hybrid DFT (HSE06) gives Mg3TeSe2 in Imm2 a theoretical VBM–CBM gap of 3.0 eV.
hybrid DFT (HSE06) gives tsumgallite (gallium oxyhydroxide) a theoretical VBM–CBM gap of 5.5 eV. As measured, GaO(OH) (α, orthorhombic, Pnma) has an optical gap of 5.27 eV (direct allowed, sol-gel film on quartz annealed at 300 C, UV-VIS absorption).
hybrid DFT (HSE06) gives Li2ScHfN3 in P21/c a theoretical VBM–CBM gap of 2.4 eV.
hybrid DFT (HSE06) gives Cs2Rb6K6Si4Te3F24 in I-4m2 a theoretical VBM–CBM gap of 3.1 eV.
hybrid DFT (HSE06) gives barium bismuth aluminum sulfide (Ba2BiAlS5) in Pnma a theoretical VBM–CBM gap of 3.3 eV.
hybrid DFT (HSE06) predicts that Pb2Bi2Cu2O4TeSe in P4mm has a theoretical VBM–CBM gap of 0.4 eV.
GW (G₀W₀@r²SCAN) predicts that Na2O2 in P-62m (start: r²SCAN) has a theoretical VBM–CBM gap of 6.0 eV.
DFT (r2SCAN) predicts that BeCN2 in P-1 has a theoretical VBM–CBM gap of 2.6 eV.
hybrid DFT (HSE06) gives Li2LaGeN3 in C2/m a theoretical VBM–CBM gap of 2.8 eV.
hybrid DFT (HSE06) predicts that molybdenum dioxide in I4/m has a theoretical VBM–CBM gap of 1.4 eV.
hybrid DFT (HSE06) predicts that lithium vanadium molybdenum oxide (LiVMoO6) in P-1 has a theoretical VBM–CBM gap of 4.3 eV.
hybrid DFT (HSE06) gives lithium cobalt nitride (Li2CoN) in P21/c a theoretical VBM–CBM gap of 0.1 eV.
hybrid DFT (HSE06) predicts that Mg7HfSn7GeF48 in R3 has a theoretical VBM–CBM gap of 4.8 eV.
hybrid DFT (HSE06) gives strontium tin fluoride (SrSnF4) in P4/nmm a theoretical VBM–CBM gap of 4.3 eV.
hybrid DFT (HSE06) predicts that barium hafnium nitride (BaHfN2) in P4/nmm has a theoretical VBM–CBM gap of 2.2 eV. Experimentally, it has a band gap of 2.17 eV (polycrystal, optical absorption edge).
hybrid DFT (HSE06) predicts that CdIn2SnN4 in Pmn21 has a theoretical VBM–CBM gap of 0.8 eV.
hybrid DFT (HSE06) gives neodymium molybdenum nitride (NdMoN3) in R3c (remark: 4f levels left out) a theoretical VBM–CBM gap of 2.0 eV.
hybrid DFT (HSE06) gives Cd2BeTe3 in Cmc21 a theoretical VBM–CBM gap of 2.3 eV.
DD-RSH-CAM with spin-orbit coupling gives HgZn2Si3As6 in I212121 a theoretical VBM–CBM gap of 1.5 eV.
hybrid DFT (HSE06) predicts that ZnP2O6N2H6 in P-3 has a theoretical VBM–CBM gap of 7.0 eV.
hybrid DFT (HSE06) predicts that ordered K0.5Na0.5GaTe2 in C2/c has a theoretical VBM–CBM gap of 1.9 eV.
HSE06 with spin-orbit coupling gives MgGe2Te3 in P-3m1 a theoretical VBM–CBM gap of 0.5 eV.
hybrid DFT (HSE06) gives lead palladium molybdenum oxide (Pb2PdMoO6) in P21/m a theoretical VBM–CBM gap of 2.7 eV.
GW (G₀W₀@r²SCAN) gives BeAl2SiN4 in Pmn21 a theoretical VBM–CBM gap of 7.2 eV.